Simulation summary

compound & space group & case & method & remark & result & expt. \\
\hline
cubic NH4MnF3 & P-43m, No. 215 & - & r2SCAN+rVV10 & - & heat of formation -1.61 eV/atom & - \\
K2ZnNi3Se4 & C2 & - & r2SCAN+rVV10 & - & magnetic moment per atom 0.00 Bohr magnetons per atom & - \\
hexagonal zinc telluride ZnTe & P6422, No. 181 & - & HSE06 with spin-orbit coupling & - & ΔE_g (smallest vertical gap minus band gap, HSE06 with SOC) 0.03 eV; HSE06 energy gap without minus with spin-orbit interaction 0.16 eV & - \\
MnF3 & P21/c & - & r2SCAN+U & - & density 3.55 g cm⁻³ & MnF3 (triclinic, distorted rhombohedral, P-1): density 3.66 g/cm³ (powder, X-ray diffraction) \\
tetragonal Lu2Co2Sn intermetallic & P4/mbm, No. 127 & - & r²SCAN & - & density 10.29 g cm⁻³; cohesive energy 4.62 eV/atom; N(E_F) 0.522 per eV per atom & - \\
monoclinic thallium aluminum chromium fluoride TlAlCrF7 & Pc, No. 7 & - & HSE & - & computed band gap 4.44 eV & - \\
orthorhombic sodium fluoride NaF & Cmmm, No. 65 & - & r²SCAN & - & magnetic moment per atom 0.00 Bohr magnetons per atom & - \\
Pb2CdO2Br2 & C2/m & - & HSE & - & computed min. direct gap 3.31 eV & - \\
BaHo2NiO5 & Immm & - & HSE & - & density 8.32 g cm⁻³; energy relative to the most stable decomposition products 11 meV per atom & - \\
tetragonal Mn2FeZn intermetallic & P4/nmm, No. 129 & - & r²SCAN & - & density 7.05 g cm⁻³; cohesive energy 3.14 eV/atom; N(E_F) 0.47 per eV per atom & - \\
LuScPt2 & Fm-3m & - & r²SCAN & - & bulk elastic modulus 141 GPa & - \\
Ra2SrAg3Sb3 & P6322 & - & r2SCAN+rVV10 & - & magnetic moment per atom 0.00 Bohr magnetons per atom & - \\
hexagonal Ni7Cu intermetallic & P-6m2, No. 187 & - & GGA-PBE & - & maximum local magnetic moment 0.66 μ_B; J_s 0.53 T; spin polarization ratio at the Fermi energy (absolute value) 78 %; min(E_non-FM) − E_FM 33 meV per magnetic atom & - \\
Na3GdCl6 & R-3 & - & r2SCAN+rVV10 & the magnetic order is undecided & maximum local magnetic moment 6.95 μ_B; J_s 0.31 T; min(E_non-FM) − E_FM 0.0 meV per magnetic atom & - \\
hexagonal Ca2ScAl3 intermetallic & P63/mmc, No. 194 & - & r²SCAN & - & cell volume per atom 23.6 A^3/atom & - \\
tetragonal cobalt chromium fluoride CoCrF6 & I4/m, No. 87 & start: HSE06 & spin-polarised G₀W₀@HSE06 & - & onset of empty d states above E_C in HSE06-based G0W0 0.00 eV & - \\
orthorhombic vanadium technetium boride VTcB2 & Amm2, No. 38 & - & r²SCAN & - & cell volume per atom 9.3 A^3/atom & - \\
monoclinic strontium lutetium bismuth oxide Sr2LuBiO6 & P21/c, No. 14 & - & GGA-PBE & - & cell volume per atom 14.9 A^3/atom & - \\
KHCO3 & P-1 & start: r²SCAN & G₀W₀@r2SCAN & - & lowest direct r2SCAN+G0W0 bandgap 9.26 eV; minimum direct gap minus fundamental gap from G0W0 on top of r2SCAN 0.26 eV & - \\
α-AgSbS2 & C2/c, No. 15 & - & a fit to the RPA's screening (on r2SCAN's bands) & - & range-separation parameter 1.26 Å⁻¹ & - \\
MnNb3N3 & Pm-3m & - & r²SCAN & - & heat of formation -0.95 eV/atom & - \\
Cs2Zn3S4 & P42/mcm & - & HSE & - & magnetic moment per atom 0.00 Bohr magnetons per atom & - \\
tetragonal molybdenum fluoride MoF3 & I4/mmm, No. 139 & - & r²SCAN & - & cell volume per atom 16.4 A^3/atom & MoF3 (Pm-3m): volume 14.81 Å³/atom (diffraction) \\
orthorhombic cesium lithium hafnium telluride Cs2Li2HfTe4 & C222, No. 21 & gap: HSE06, wavelength: 589, thickness: 500 & an independent-particle absorption spectrum (r2SCAN+rVV10, shifted to HSE06's gap) & - & computed absorption onset offset E_onset − E_g 0.59 eV; variation of the optical absorption onset with polarisation 0.39 eV; α(589 nm) 0.00 per μm; theoretical maximum solar cell efficiency for a film 500 nm thick 4.5 %; refractive index n (λ = 589 nm) 2.40; optical birefringence at 589 nm 0.023 & - \\